Calculated properties

| Crystal | Space group | Case | Functional | Remark | Result | measured |
|---|---|---|---|---|---|---|
| Li3In2 | R-3m, No. 166 | at the r2SCAN equilibrium geometry | LAK | - | a-axis ρ₀λ figure of merit in the constant-mean-free-path approximation 15.6 ×10⁻¹⁶ Ω m²; ρλ along the c axis at constant λ 21.7 ×10⁻¹⁶ Ω m²; product of bulk resistivity and electron mean free path ρ0λ (constant λ, conductivity averaged over directions) 17.2 ×10⁻¹⁶ Ω m² | - |
| V_O + 2 F near the a-HfO2/a-In2O3 interface | - | z = 1.3 Å into amorphous In2O3, with z = 0 at interface 1 | HISS | one site in one model; not checked against measurements | passivation energy gain relative to 2 free F atoms (positive = bound), for charge 0 both with and without the added atoms 10.50 eV | - |
| Y2RhSi3 | P6_3/mmc, No. 194 | - | r²SCAN | - | cell parameter a 8.137 angstrom; c lattice constant 7.968 angstrom | a = 8.086, c = 7.829 Å |
| amorphous InGaZnO4 (cooled at 270 K/ps) | - | In atom (bonded to 5 O at 2.06 to 2.31 Å), defect-free, quenched sample 7 | r²SCAN | such values missed their lab check, which had only other elements; a learned potential made the glass | ¹¹⁵In NMR quadrupolar coupling parameter C_Q -211 MHz; asymmetry parameter η of the electric field gradient tensor 0.61 | - |
| SiO2(101) surface (α-cristobalite) bearing 4.9 OH/nm² as single silanols | - | reaction O-WF5* + BEt3 → O-WEtF4* + BEt2F (ligand swap with a co-reactant; following O-H* + WF6 → O-WF5* + HF; the grafted W is bonded to one O of the surface), 1.63 nm² supercell | r²SCAN+rVV10 | - | ΔZPE‡ (transition state minus adsorbed state) 0.01 eV; zero-point correction to ETS, with the separated reactants as the zero of energy -0.01 eV; change in zero-point energy on adsorption, before reaction -0.02 eV; ZPE correction to the reaction energy, separated reactants → separated products 0.00 eV | - |
| free-standing rock-salt (Fm-3m) MgO(110) slab with 7 cation layers | - | pristine surface | one-shot HSE06 on r²SCAN+rVV10 orbitals and geometries | not checked against measurements; the k-mesh can miss a band edge | bulk-referenced electron affinity (average of the two surfaces) 0.08 eV | - |
| gas-phase dissociative electron attachment e⁻ + BMeCl2 → BCl2⁻ + CH3 | - | - | B2GP-PLYP-D3(BJ)//ωB97X-D3(BJ) | not checked against measurements | thermodynamic energy threshold E_thr at 0 K 3.21 eV | - |
| Si | Fd-3m, No. 227 | positive (interstitial-type) Frank partial with an Cl interstitial, Burgers vector 1/3⟨111⟩, line along ⟨110⟩, fault plane (111), core structure: 5/7 ring, with every atom fourfold, one defect per 15.4 Å of line | r²SCAN | this method missed its lab check | binding energy to the dislocation in charge state +1 (positive = attractive) 2.17 eV | - |
| CsCl-type NiAl | - | zinc substitutional on aluminum (Zn_Al) | PBEsol | not checked against measurements | defect relaxation volume -0.5 Å3; dE_f/dε for biaxial strain in the (001) plane, tension positive 3 meV/%; strain coefficient of the formation energy for uniaxial stress along [100], tension positive 1 meV/% | - |
| gaseous Cu(hfac)(vtms) | - | name: (hexafluoroacetylacetonato)(vinyltrimethylsilane)copper | ωB97M-V//ωB97X-D3(BJ) | - | energy of the optimised cation relative to the vertically ionised molecule -0.68 eV; anion relaxation energy (E_relaxed − E_neutral geometry) -0.47 eV | - |
| wz-AlN:Ca,Hf with 16.7% Ca and 16.7% Hf as percentages of all cation sites | - | (0001) film, -2% biaxial strain, one Al32Ca8Hf8N48 SQS | LDA | the same calculation in r2SCAN+rVV10 missed its lab check | electromechanical coupling coefficient k_t² 7.3 % | - |
| bare (001)-oriented monoclinic HfO2 surface | - | ordered monolayer of the phosphonic acid C6H7O3P (R-PO(OH)2 → RPO3H* + H*, R = phenyl, H* on a surface anion), 2-molecule cell, 3.79 molecules/nm² | optB88-vdW on rev-vdW-DF2 geometries | not checked against measurements; includes a rearrangement of the surface | average reaction energy per adsorbate (uncoated surface and gas as reference, negative = favourable) -3.94 eV | - |